- HfO2 (P42/nmc): r2SCAN mean atomic volume 11.1 Å3/atom; vs observed: HfO2 (P21/c): volume 11.53 Å³/atom (diffraction)